Relaxed structures from a DFT study of Li on Sc's site in Sc2O3 (Ia-3)

They can include metastable forms and reference structures, such as a clean host or a free molecule. Learned potentials proposed many of the starting structures, and made any amorphous part.

A periodic cell (LiO48Sc31, charge +4), relaxed in HSE06 with forces of up to 0.24 eV/Å left:
80
Lattice="0 0 -9.8336 0 9.8336 0 9.8336 0 0" pbc="T T T"
Sc 7.286 2.2 -9.806
Sc 0.013 4.9 -9.824
Sc 2.67 7.636 -9.645
Li 0.7 0.494 -9.335
O 8.468 8.751 -9.188
O 3.552 1.257 -8.915
O 6.305 3.642 -8.895
O 1.431 6.121 -8.895
O 8.94 1.648 -8.574
O 0.898 3.416 -8.576
O 5.846 6.28 -8.559
O 3.613 3.938 -8.451
O 8.547 5.963 -8.489
O 4.088 8.444 -8.508
O 1.385 8.788 -8.504
O 6.274 0.958 -8.448
Sc 4.91 2.467 -7.708
Sc 0.13 7.335 -7.719
Sc 2.164 4.891 -7.354
Sc 7.048 4.935 -7.372
Sc 2.836 9.811 -7.364
Sc 7.663 0.067 -7.241
Sc 4.936 7.336 -6.998
Sc 0.043 2.498 -6.926
O 1.302 0.906 -6.322
O 8.564 3.992 -6.315
O 3.634 5.853 -6.302
O 8.876 8.466 -6.337
O 6.22 8.906 -6.308
O 3.988 1.379 -6.225
O 5.879 3.533 -6.227
O 0.975 6.329 -6.208
O 8.466 1.29 -5.872
O 1.428 3.635 -5.867
O 6.317 6.208 -5.872
O 3.514 8.535 -5.84
Sc 4.899 0.005 -4.954
Sc 2.506 2.125 -4.954
Sc 0.025 4.902 -4.951
Sc 7.366 7.71 -4.978
Sc 7.376 2.82 -4.932
Sc 4.927 4.9 -4.931
Sc 2.482 7.023 -4.884
Sc 0.048 9.822 -4.911
O 6.32 1.262 -4.019
O 3.56 3.613 -3.985
O 8.441 6.191 -4.023
O 1.362 8.525 -3.757
O 0.972 1.407 -3.688
O 8.933 3.524 -3.66
O 5.815 8.41 -3.659
O 6.241 3.959 -3.553
O 3.975 6.282 -3.63
O 8.515 8.891 -3.558
O 3.672 0.954 -3.537
O 1.281 5.832 -3.546
Sc 9.73 7.246 -2.935
Sc 4.963 2.471 -2.829
Sc 6.899 9.718 -2.588
Sc 2.213 0.128 -2.512
Sc 7.743 4.843 -2.506
Sc 2.838 4.901 -2.483
Sc 0.177 2.567 -2.165
Sc 4.868 7.323 -2.119
O 1.326 4.003 -1.387
O 6.225 5.793 -1.411
O 5.957 1.357 -1.331
O 4.004 3.489 -1.305
O 8.948 6.309 -1.32
O 3.479 8.827 -1.324
O 8.466 0.422 -0.999
O 1.413 1.295 -1.044
O 8.497 3.487 -1.018
O 6.26 8.481 -0.968
O 3.558 6.165 -0.941
O 9.019 9.183 -0.5
Sc 7.274 6.899 -0.088
Sc 4.937 0.002 -0.009
Sc 2.509 2.771 -0.037
Sc 4.895 4.874 -0.003

A periodic cell (LiO48Sc31, charge -1, net moment 1 μB), relaxed in HSE06 with forces of up to 0.14 eV/Å left:
80
Lattice="0 0 -9.8336 0 9.8336 0 9.8336 0 0" pbc="T T T"
Sc 4.921 0.014 -9.832
Sc 0.004 4.919 -9.832
Sc 7.383 7.047 -9.81
Li 0.033 0.186 -9.722
Sc 2.519 7.705 -9.739
O 3.52 1.289 -8.89
O 6.299 3.616 -8.899
O 1.399 6.19 -8.892
O 8.366 8.498 -8.821
O 6.184 0.926 -8.455
O 8.813 1.464 -8.494
O 0.942 3.526 -8.544
O 8.539 5.831 -8.459
O 5.849 6.293 -8.535
O 4.022 8.447 -8.525
O 3.628 3.976 -8.444
O 1.341 8.826 -8.441
Sc 9.823 7.426 -7.767
Sc 4.917 2.452 -7.739
Sc 7.756 0.002 -7.426
Sc 2.099 4.913 -7.382
Sc 7.022 4.905 -7.394
Sc 2.787 9.824 -7.394
Sc 9.809 2.438 -7.044
Sc 4.933 7.376 -7.007
O 1.288 0.93 -6.31
O 8.533 3.969 -6.306
O 3.624 5.858 -6.301
O 6.21 8.899 -6.298
O 3.974 1.389 -6.209
O 5.855 3.526 -6.207
O 0.936 6.31 -6.215
O 8.916 8.452 -6.188
O 1.391 3.625 -5.868
O 6.307 6.208 -5.858
O 8.457 1.288 -5.815
O 3.516 8.54 -5.848
Sc 9.825 0.008 -4.911
Sc 2.454 2.113 -4.941
Sc 7.383 2.807 -4.91
Sc -0.001 4.897 -4.942
Sc 4.915 4.915 -4.921
Sc 2.453 7.016 -4.92
Sc 7.368 7.748 -4.932
Sc 4.92 9.832 -4.924
O 6.289 1.297 -3.982
O 3.528 3.628 -3.983
O 8.432 6.194 -3.997
O 1.396 8.532 -3.887
O 0.945 1.402 -3.656
O 8.891 3.537 -3.627
O 1.282 5.837 -3.555
O 3.968 6.301 -3.625
O 5.842 8.441 -3.634
O 3.622 0.954 -3.532
O 6.207 3.98 -3.528
O 8.536 8.873 -3.535
Sc 9.779 7.319 -2.882
Sc 4.919 2.464 -2.812
Sc 7.725 4.907 -2.451
Sc 7.035 0.02 -2.439
Sc 2.131 0.104 -2.447
Sc 2.808 4.918 -2.448
Sc 9.823 2.427 -2.087
Sc 4.914 7.372 -2.105
O 8.483 1.036 -1.475
O 1.294 4.011 -1.379
O 6.211 5.858 -1.393
O 3.579 8.874 -1.381
O 5.811 1.376 -1.3
O 3.974 3.534 -1.301
O 8.899 6.338 -1.305
O 1.044 8.275 -1.337
O 1.446 1.333 -1.016
O 8.447 3.658 -0.934
O 3.548 6.199 -0.93
O 6.28 8.543 -0.948
Sc 7.417 2.08 -0.009
Sc 2.438 2.8 -0.015
Sc 4.927 4.903 -0.001

A periodic cell (LiO48Sc31, charge +3, net moment 1 μB), relaxed in HSE06 with forces of up to 0.14 eV/Å left:
80
Lattice="0 0 -9.8336 0 9.8336 0 9.8336 0 0" pbc="T T T"
Sc 0.03 4.895 -9.812
Sc 7.359 2.132 -9.721
Sc 2.667 7.649 -9.648
Li 0.561 0.528 -9.309
O 8.477 8.704 -9.24
O 3.522 1.269 -8.913
O 6.339 3.625 -8.885
O 1.429 6.158 -8.908
O 0.958 3.504 -8.562
O 5.85 6.278 -8.562
O 8.838 1.451 -8.461
O 3.649 3.955 -8.452
O 8.549 5.965 -8.491
O 4.084 8.447 -8.509
O 1.382 8.805 -8.505
O 6.186 0.935 -8.435
Sc 4.909 2.46 -7.711
Sc 0.128 7.35 -7.725
Sc 2.152 4.885 -7.379
Sc 7.048 4.929 -7.376
Sc 2.823 9.821 -7.372
Sc 7.729 0.143 -7.286
Sc 0.018 2.477 -7.018
Sc 4.944 7.35 -6.994
O 1.297 0.911 -6.331
O 8.563 3.984 -6.336
O 3.636 5.859 -6.298
O 8.886 8.485 -6.348
O 6.219 8.904 -6.311
O 3.98 1.386 -6.223
O 5.879 3.532 -6.22
O 0.973 6.332 -6.218
O 1.423 3.63 -5.878
O 6.323 6.208 -5.876
O 8.475 1.295 -5.797
O 3.507 8.542 -5.841
Sc 4.913 0.008 -4.966
Sc 2.493 2.132 -4.964
Sc 0.03 4.887 -4.969
Sc 7.367 7.733 -5
Sc 0.036 0.009 -4.919
Sc 7.386 2.821 -4.93
Sc 4.928 4.9 -4.936
Sc 2.484 7.019 -4.891
O 6.316 1.269 -4.007
O 3.564 3.614 -3.985
O 8.442 6.188 -4.038
O 0.973 1.411 -3.681
O 8.934 3.527 -3.654
O 5.811 8.416 -3.655
O 1.362 8.525 -3.747
O 1.287 5.826 -3.558
O 3.977 6.284 -3.628
O 8.511 8.887 -3.562
O 3.671 0.958 -3.534
O 6.245 3.962 -3.546
Sc 9.728 7.239 -2.951
Sc 4.973 2.466 -2.819
Sc 6.898 9.721 -2.579
Sc 2.211 0.136 -2.509
Sc 7.755 4.834 -2.495
Sc 2.847 4.901 -2.487
Sc 0.176 2.567 -2.153
Sc 4.864 7.328 -2.115
O 1.327 4.015 -1.399
O 6.232 5.793 -1.416
O 5.973 1.35 -1.318
O 4.001 3.487 -1.305
O 8.951 6.303 -1.33
O 3.468 8.824 -1.331
O 8.497 0.407 -1.014
O 1.406 1.307 -1.03
O 8.51 3.474 -0.997
O 6.245 8.477 -0.967
O 3.569 6.164 -0.936
O 9.053 9.162 -0.525
Sc 7.275 6.897 -0.091
Sc 4.93 0.025 -0.002
Sc 2.492 2.794 -0.015
Sc 4.92 4.857 -0.007

A periodic cell (LiO48Sc31, charge +2, net moment 2 μB), relaxed in HSE06 with forces of up to 0.25 eV/Å left:
80
Lattice="0 0 -9.8336 0 9.8336 0 9.8336 0 0" pbc="T T T"
Sc 4.95 0.017 -9.83
Sc 0.028 4.895 -9.807
Sc 7.39 2.113 -9.737
Sc 2.663 7.649 -9.643
Li 0.391 0.376 -9.367
O 3.544 1.268 -8.904
O 6.343 3.608 -8.889
O 1.426 6.166 -8.9
O 8.333 8.489 -8.786
O 0.965 3.506 -8.554
O 5.86 6.273 -8.551
O 8.838 1.42 -8.487
O 8.557 5.884 -8.47
O 4.082 8.443 -8.507
O 1.382 8.803 -8.511
O 6.195 0.933 -8.438
O 3.654 3.955 -8.444
Sc 4.921 2.453 -7.714
Sc 0.089 7.382 -7.743
Sc 2.143 4.894 -7.375
Sc 7.049 4.911 -7.376
Sc 2.809 9.821 -7.382
Sc 7.737 0.07 -7.325
Sc 0.004 2.453 -7.033
Sc 4.945 7.343 -6.995
O 1.298 0.913 -6.328
O 8.562 3.971 -6.318
O 3.635 5.854 -6.286
O 6.211 8.889 -6.303
O 3.973 1.384 -6.222
O 5.875 3.521 -6.21
O 0.968 6.319 -6.213
O 8.917 8.45 -6.243
O 1.413 3.624 -5.875
O 6.32 6.193 -5.871
O 8.482 1.288 -5.805
O 3.498 8.541 -5.842
Sc 2.483 2.129 -4.956
Sc 0.028 4.895 -4.953
Sc 7.369 7.724 -4.987
Sc 4.907 9.832 -4.968
Sc 0.021 0.004 -4.916
Sc 7.396 2.808 -4.928
Sc 4.931 4.901 -4.926
Sc 2.463 7.024 -4.889
O 6.302 1.27 -4.011
O 3.561 3.613 -3.981
O 8.436 6.186 -4.006
O 0.98 1.416 -3.671
O 5.798 8.416 -3.655
O 1.361 8.531 -3.734
O 8.93 3.526 -3.641
O 3.97 6.283 -3.621
O 8.481 8.881 -3.608
O 3.671 0.955 -3.532
O 6.246 3.959 -3.534
O 1.279 5.844 -3.537
Sc 9.701 7.292 -2.92
Sc 4.967 2.465 -2.811
Sc 6.907 9.729 -2.582
Sc 2.21 0.141 -2.493
Sc 2.838 4.9 -2.474
Sc 7.752 4.855 -2.472
Sc 0.156 2.543 -2.14
Sc 4.888 7.325 -2.104
O 8.637 0.695 -1.38
O 1.327 4.003 -1.391
O 6.245 5.818 -1.401
O 5.98 1.35 -1.315
O 4.009 3.493 -1.298
O 8.966 6.331 -1.299
O 3.473 8.819 -1.327
O 9.166 9.384 -1.051
O 1.442 1.315 -1.02
O 8.504 3.517 -0.982
O 6.258 8.501 -0.976
O 3.571 6.161 -0.929
Sc 2.488 2.781 -0.009
Sc 4.94 4.866 -0.003
Sc 7.334 6.967 -0.038

A periodic cell (LiO48Sc31, charge +2), relaxed in HSE06 with forces of up to 0.16 eV/Å left:
80
Lattice="0 0 -9.8336 0 9.8336 0 9.8336 0 0" pbc="T T T"
Sc 4.947 0.021 -9.82
Sc 0.031 4.902 -9.807
Sc 7.382 2.131 -9.732
Sc 2.662 7.65 -9.642
Li 0.417 0.373 -9.422
O 3.543 1.274 -8.897
O 6.344 3.612 -8.883
O 1.431 6.166 -8.893
O 8.314 8.49 -8.795
O 0.959 3.506 -8.553
O 5.856 6.275 -8.552
O 8.843 1.401 -8.514
O 8.556 5.907 -8.466
O 4.079 8.445 -8.5
O 1.383 8.804 -8.507
O 6.193 0.942 -8.43
O 3.655 3.963 -8.44
Sc 4.915 2.458 -7.705
Sc 0.1 7.381 -7.735
Sc 2.141 4.887 -7.368
Sc 7.048 4.918 -7.371
Sc 2.811 9.828 -7.375
Sc 7.733 0.075 -7.322
Sc 0.008 2.444 -7.042
Sc 4.943 7.344 -6.991
O 1.296 0.909 -6.322
O 8.562 3.964 -6.324
O 3.633 5.853 -6.287
O 8.912 8.449 -6.257
O 6.209 8.891 -6.302
O 3.977 1.384 -6.215
O 5.877 3.522 -6.207
O 0.968 6.319 -6.209
O 1.412 3.616 -5.875
O 6.316 6.192 -5.87
O 8.479 1.289 -5.814
O 3.494 8.54 -5.838
Sc 2.483 2.126 -4.955
Sc 0.028 4.882 -4.955
Sc 7.365 7.722 -4.986
Sc 4.908 9.829 -4.958
Sc 0.016 0.006 -4.91
Sc 7.395 2.805 -4.922
Sc 4.928 4.899 -4.924
Sc 2.467 7.019 -4.884
O 6.307 1.265 -4.001
O 3.558 3.611 -3.976
O 8.436 6.179 -4.01
O 0.976 1.412 -3.667
O 5.802 8.406 -3.655
O 1.358 8.525 -3.731
O 8.929 3.522 -3.636
O 3.968 6.28 -3.62
O 8.487 8.868 -3.615
O 3.672 0.954 -3.526
O 6.242 3.958 -3.533
O 1.276 5.835 -3.542
Sc 9.701 7.28 -2.924
Sc 4.971 2.464 -2.809
Sc 6.917 9.726 -2.563
Sc 2.21 0.137 -2.492
Sc 7.75 4.85 -2.473
Sc 2.837 4.902 -2.472
Sc 0.153 2.537 -2.121
Sc 4.882 7.328 -2.108
O 8.643 0.694 -1.469
O 1.325 4.011 -1.385
O 6.239 5.819 -1.405
O 5.981 1.351 -1.304
O 4.008 3.494 -1.296
O 8.961 6.32 -1.305
O 3.474 8.822 -1.323
O 9.193 9.409 -1.068
O 1.47 1.333 -1.03
O 8.501 3.527 -0.971
O 6.247 8.502 -0.966
O 3.57 6.162 -0.925
Sc 7.326 6.963 -0.051
Sc 2.491 2.792 -0.002
Sc 4.939 4.869 -0.002

A periodic cell (LiO48Sc31, charge +2), relaxed in DD-RSH-CAM with forces of up to 0.12 eV/Å left:
80
Lattice="0 0 -9.8336 0 9.8336 0 9.8336 0 0" pbc="T T T"
Sc 0.027 4.893 -9.82
Sc 7.391 2.089 -9.738
Sc 2.671 7.644 -9.638
Li 0.477 0.439 -9.383
O 8.43 8.703 -9.216
O 3.536 1.279 -8.898
O 6.34 3.613 -8.888
O 1.424 6.164 -8.912
O 0.969 3.521 -8.554
O 5.871 6.283 -8.561
O 3.654 3.96 -8.458
O 8.552 5.954 -8.497
O 4.083 8.45 -8.501
O 1.404 8.794 -8.477
O 6.197 0.932 -8.444
O 8.843 1.476 -8.448
Sc 4.923 2.462 -7.719
Sc 0.113 7.369 -7.746
Sc 2.149 4.889 -7.379
Sc 7.052 4.924 -7.388
Sc 2.828 9.826 -7.367
Sc 7.761 0.11 -7.348
Sc 0.017 2.47 -7.02
Sc 4.957 7.354 -6.996
O 1.31 0.916 -6.311
O 8.562 3.979 -6.322
O 3.637 5.864 -6.296
O 8.899 8.48 -6.339
O 6.235 8.901 -6.311
O 3.989 1.384 -6.218
O 5.886 3.534 -6.221
O 0.974 6.323 -6.228
O 1.421 3.628 -5.875
O 6.32 6.206 -5.878
O 8.477 1.287 -5.809
O 3.524 8.538 -5.836
Sc 4.935 0.003 -4.956
Sc 2.493 2.127 -4.96
Sc 0.03 4.886 -4.96
Sc 7.368 7.737 -4.991
Sc 0.021 0.01 -4.919
Sc 7.393 2.809 -4.925
Sc 4.931 4.899 -4.936
Sc 2.48 7.016 -4.897
O 6.32 1.272 -3.986
O 3.565 3.611 -3.982
O 8.448 6.186 -4.031
O 0.969 1.402 -3.668
O 5.826 8.416 -3.654
O 1.359 8.522 -3.749
O 8.931 3.521 -3.639
O 1.285 5.835 -3.561
O 3.967 6.271 -3.629
O 8.513 8.868 -3.587
O 3.668 0.956 -3.543
O 6.245 3.96 -3.55
Sc 9.717 7.257 -2.943
Sc 4.969 2.463 -2.817
Sc 2.21 0.135 -2.51
Sc 7.754 4.839 -2.485
Sc 2.837 4.896 -2.48
Sc 6.929 9.734 -2.517
Sc 0.137 2.509 -2.118
Sc 4.873 7.329 -2.121
O 1.315 3.99 -1.399
O 6.248 5.817 -1.412
O 5.915 1.352 -1.315
O 3.995 3.505 -1.309
O 8.954 6.287 -1.335
O 3.442 8.817 -1.325
O 8.423 0.496 -1.089
O 1.436 1.312 -1.032
O 8.502 3.494 -0.987
O 6.191 8.481 -0.979
O 3.579 6.166 -0.934
O 9.064 9.212 -0.543
Sc 7.318 6.965 -0.082
Sc 4.928 0.025 0
Sc 2.492 2.795 -0.012
Sc 4.947 4.865 -0.012

A periodic cell (LiO48Sc31, charge +1, net moment 1 μB), relaxed in DD-RSH-CAM with forces of up to 0.13 eV/Å left:
80
Lattice="0 0 -9.8336 0 9.8336 0 9.8336 0 0" pbc="T T T"
Li 9.356 0.114 -9.782
Sc 2.52 2.883 -9.784
Sc 7.37 7.052 -9.83
Sc 2.638 7.631 -9.74
O 3.512 1.302 -8.904
O 6.302 3.619 -8.905
O 1.389 6.21 -8.894
O 8.324 8.477 -8.783
O 0.961 3.546 -8.552
O 5.847 6.297 -8.553
O 1.273 8.88 -8.572
O 6.17 0.93 -8.471
O 8.778 1.456 -8.507
O 3.645 4 -8.453
O 8.542 5.82 -8.491
O 3.999 8.465 -8.51
Sc 9.747 7.353 -7.768
Sc 4.939 2.461 -7.746
Sc 7.731 0.005 -7.41
Sc 2.856 0.052 -7.364
Sc 2.098 4.926 -7.373
Sc 7.025 4.9 -7.4
Sc 9.81 2.424 -7.074
Sc 4.937 7.364 -7.012
O 1.305 0.888 -6.319
O 8.539 3.955 -6.329
O 3.618 5.868 -6.299
O 6.211 8.889 -6.304
O 3.977 1.382 -6.236
O 5.86 3.528 -6.229
O 0.932 6.3 -6.222
O 8.931 8.445 -6.19
O 1.386 3.602 -5.884
O 6.302 6.203 -5.877
O 8.485 1.281 -5.818
O 3.506 8.546 -5.847
Sc 0.007 4.868 -4.973
Sc 7.359 7.736 -4.956
Sc 9.819 0.004 -4.91
Sc 2.459 2.121 -4.949
Sc 7.376 2.797 -4.944
Sc 4.92 4.907 -4.936
Sc 2.463 7.004 -4.913
Sc 4.951 9.829 -4.941
O 6.301 1.295 -3.991
O 3.544 3.606 -3.993
O 8.43 6.177 -4.021
O 1.388 8.489 -3.753
O 5.853 8.443 -3.652
O 3.655 0.942 -3.571
O 0.988 1.385 -3.628
O 8.877 3.522 -3.65
O 1.275 5.806 -3.563
O 3.963 6.275 -3.637
O 6.214 3.971 -3.55
O 8.533 8.851 -3.542
Sc 9.72 7.25 -2.95
Sc 4.943 2.467 -2.825
Sc 2.256 0.04 -2.554
Sc 7.029 0.009 -2.458
Sc 2.814 4.876 -2.483
Sc 7.705 4.899 -2.475
Sc 9.738 2.456 -2.156
Sc 4.934 7.356 -2.147
O 8.49 1.026 -1.464
O 1.306 3.895 -1.401
O 6.236 5.862 -1.407
O 3.585 8.813 -1.407
O 5.818 1.367 -1.313
O 3.996 3.536 -1.308
O 8.965 6.364 -1.324
O 1.552 1.364 -1.086
O 8.439 3.67 -0.969
O 3.558 6.169 -0.964
O 6.278 8.54 -0.968
O 1.085 8.935 -0.167
Sc 4.935 0.014 -0.021
Sc 7.388 2.107 -0.011
Sc 0.011 4.901 -0.017
Sc 4.963 4.904 -0.028

A periodic cell (LiO48Sc31), relaxed in DD-RSH-CAM with forces of up to 0.19 eV/Å left:
80
Lattice="0 0 -9.8336 0 9.8336 0 9.8336 0 0" pbc="T T T"
Sc 7.353 7.043 -9.815
Sc 2.63 7.608 -9.797
O 1.107 8.874 -9.095
O 3.543 1.304 -8.886
O 6.305 3.619 -8.894
O 1.405 6.216 -8.847
O 8.271 8.456 -8.746
O 6.177 0.933 -8.459
O 8.784 1.46 -8.496
O 0.951 3.537 -8.542
O 3.642 3.988 -8.45
O 8.542 5.827 -8.46
O 5.83 6.288 -8.533
O 3.931 8.457 -8.482
Sc 9.733 7.359 -7.807
Sc 4.937 2.475 -7.748
Sc 7.727 0.008 -7.405
Sc 2.108 4.912 -7.369
Sc 7.024 4.9 -7.377
Sc 2.908 0.088 -7.346
Sc 9.811 2.427 -7.063
Sc 4.929 7.367 -6.996
O 1.302 0.839 -6.378
O 8.537 3.958 -6.307
O 3.619 5.873 -6.28
O 6.205 8.891 -6.278
O 3.981 1.374 -6.216
O 5.866 3.526 -6.215
O 0.936 6.313 -6.217
O 8.944 8.449 -6.201
O 1.383 3.592 -5.871
O 6.307 6.207 -5.859
O 8.496 1.281 -5.804
O 3.505 8.554 -5.832
Sc 0.009 4.891 -4.95
Sc 2.451 2.104 -4.919
Sc 7.397 2.795 -4.909
Sc 4.921 4.905 -4.922
Sc 2.442 7.024 -4.89
Sc 7.383 7.741 -4.945
Sc 0.006 9.82 -4.89
Sc 4.933 9.814 -4.888
O 6.295 1.287 -3.977
O 3.535 3.604 -3.994
O 8.458 6.209 -3.982
O 0.96 1.383 -3.676
O 1.378 8.505 -3.742
O 8.897 3.546 -3.633
O 1.28 5.837 -3.552
O 3.97 6.287 -3.634
O 5.87 8.438 -3.636
O 3.624 0.942 -3.526
O 6.218 3.968 -3.535
O 8.542 8.854 -3.531
Sc 9.749 7.29 -2.852
Sc 4.924 2.453 -2.814
Sc 2.815 4.892 -2.477
Sc 7.731 4.893 -2.451
Sc 7.053 0.021 -2.441
Sc 2.156 0.083 -2.387
Sc 0.015 2.447 -2.11
Sc 4.949 7.362 -2.138
O 8.495 1.052 -1.474
O 1.308 4.045 -1.372
O 6.226 5.853 -1.395
O 3.632 8.839 -1.377
O 5.821 1.361 -1.301
O 3.986 3.531 -1.313
O 8.911 6.33 -1.294
O 1.487 1.418 -1.076
O 3.578 6.162 -0.976
O 6.292 8.538 -0.959
O 8.466 3.659 -0.937
O 0.98 8.554 -0.699
Sc 4.935 0.012 -0.012
Li 9.639 0.275 -0.027
Sc 7.41 2.098 -0.015
Sc 2.451 2.822 -0.021
Sc 0.022 4.907 -0.005
Sc 4.945 4.885 -0.014

A periodic cell (LiO48Sc31, charge -1, net moment 1 μB), relaxed in DD-RSH-CAM with forces of up to 0.20 eV/Å left:
80
Lattice="0 0 -9.8336 0 9.8336 0 9.8336 0 0" pbc="T T T"
Sc 7.383 7.05 -9.813
Li 0.001 0.187 -9.707
Sc 2.53 7.699 -9.725
O 3.523 1.292 -8.887
O 6.294 3.616 -8.895
O 1.395 6.187 -8.89
O 8.369 8.488 -8.805
O 6.184 0.928 -8.462
O 8.798 1.472 -8.484
O 0.945 3.534 -8.543
O 3.627 3.975 -8.452
O 8.537 5.832 -8.469
O 5.853 6.287 -8.533
O 4.027 8.452 -8.519
O 1.353 8.811 -8.431
Sc 9.829 7.425 -7.76
Sc 4.916 2.451 -7.74
Sc 7.749 0.005 -7.426
Sc 2.101 4.913 -7.381
Sc 7.027 4.904 -7.393
Sc 2.787 9.823 -7.391
Sc 9.81 2.44 -7.044
Sc 4.937 7.374 -7.007
O 1.292 0.933 -6.305
O 8.533 3.968 -6.302
O 3.624 5.862 -6.297
O 6.213 8.898 -6.29
O 3.972 1.386 -6.214
O 5.858 3.532 -6.213
O 0.941 6.299 -6.211
O 8.911 8.458 -6.188
O 1.386 3.622 -5.87
O 6.301 6.208 -5.86
O 8.466 1.292 -5.815
O 3.528 8.537 -5.849
Sc 4.919 0.005 -4.924
Sc 9.828 0.007 -4.91
Sc 2.456 2.117 -4.944
Sc 7.384 2.807 -4.911
Sc 0.001 4.892 -4.941
Sc 4.915 4.912 -4.92
Sc 2.452 7.019 -4.916
Sc 7.365 7.744 -4.934
O 6.287 1.301 -3.979
O 3.531 3.627 -3.979
O 8.433 6.194 -3.998
O 1.39 8.531 -3.89
O 0.951 1.399 -3.656
O 8.888 3.539 -3.624
O 1.282 5.838 -3.56
O 3.967 6.295 -3.622
O 5.844 8.45 -3.632
O 3.619 0.959 -3.539
O 6.209 3.975 -3.534
O 8.529 8.869 -3.539
Sc 9.776 7.313 -2.895
Sc 4.917 2.465 -2.813
Sc 2.136 0.106 -2.454
Sc 7.034 0.021 -2.441
Sc 2.806 4.921 -2.448
Sc 7.723 4.904 -2.449
Sc 9.826 2.425 -2.09
Sc 4.911 7.376 -2.105
O 8.479 1.039 -1.471
O 1.296 4.007 -1.376
O 6.212 5.861 -1.392
O 3.575 8.873 -1.371
O 5.813 1.372 -1.304
O 3.971 3.539 -1.306
O 8.894 6.334 -1.314
O 1.052 8.271 -1.34
O 1.449 1.336 -1.028
O 6.275 8.542 -0.952
O 8.453 3.655 -0.936
O 3.554 6.202 -0.93
Sc 4.916 0.015 -0.003
Sc 7.413 2.086 -0.009
Sc 2.438 2.798 -0.017
Sc 0.004 4.921 -0.002
Sc 4.929 4.903 -0.007

A periodic cell (LiO48Sc31, charge -2), relaxed in DD-RSH-CAM:
80
Lattice="0 0 -9.8336 0 9.8336 0 9.8336 0 0" pbc="T T T"
Li 0.012 0.027 -9.805
Sc 7.392 7.039 -9.813
Sc 2.411 7.751 -9.832
O 3.527 1.293 -8.889
O 6.289 3.619 -8.896
O 1.377 6.19 -8.903
O 8.358 8.476 -8.795
O 6.189 0.933 -8.458
O 8.801 1.464 -8.485
O 0.946 3.528 -8.543
O 3.624 3.976 -8.451
O 8.534 5.819 -8.461
O 5.853 6.288 -8.534
O 4.012 8.458 -8.536
O 1.349 8.803 -8.372
Sc 9.826 7.423 -7.754
Sc 4.913 2.448 -7.742
Sc 7.75 0.004 -7.423
Sc 2.093 4.915 -7.388
Sc 7.021 4.905 -7.389
Sc 2.791 9.81 -7.397
Sc 9.81 2.44 -7.043
Sc 4.927 7.386 -7.024
O 1.292 0.947 -6.308
O 8.531 3.978 -6.293
O 3.622 5.856 -6.305
O 6.213 8.893 -6.292
O 3.975 1.385 -6.21
O 5.854 3.531 -6.213
O 0.939 6.29 -6.217
O 8.899 8.455 -6.19
O 1.384 3.625 -5.86
O 6.301 6.209 -5.86
O 3.543 8.531 -5.858
O 8.456 1.3 -5.824
Sc 4.915 -0.001 -4.919
Sc 2.446 2.093 -4.921
Sc 7.385 2.812 -4.908
Sc 4.915 4.917 -4.919
Sc 9.832 4.916 -4.92
Sc 2.445 7.022 -4.931
Sc 7.384 7.739 -4.917
Sc 9.832 9.833 -4.92
O 6.287 1.302 -3.982
O 3.53 3.623 -3.981
O 8.446 6.207 -3.98
O 1.374 8.535 -4.018
O 0.931 1.377 -3.646
O 8.891 3.542 -3.622
O 3.975 6.302 -3.627
O 5.855 8.447 -3.628
O 3.617 0.94 -3.547
O 6.208 3.976 -3.534
O 1.301 5.853 -3.548
O 8.538 8.886 -3.531
Sc 4.903 2.446 -2.814
Sc 0.022 7.391 -2.797
Sc 2.811 4.928 -2.45
Sc 7.738 4.919 -2.451
Sc 7.039 0.022 -2.443
Sc 2.081 9.826 -2.413
Sc 0.005 2.412 -2.085
Sc 4.919 7.385 -2.097
O 8.475 1.041 -1.476
O 1.299 4.012 -1.379
O 6.207 5.856 -1.389
O 1.044 8.354 -1.364
O 3.646 8.901 -1.381
O 5.818 1.376 -1.302
O 3.977 3.544 -1.304
O 8.885 6.304 -1.297
O 1.464 1.351 -1.034
O 8.454 3.645 -0.935
O 3.542 6.213 -0.943
O 6.305 8.539 -0.95
Sc 4.916 0 -0.003
Sc 7.421 2.082 -0.009
Sc 2.439 2.792 -0.026
Sc 4.916 4.916 -0.003
Sc 9.832 4.917 -0.003
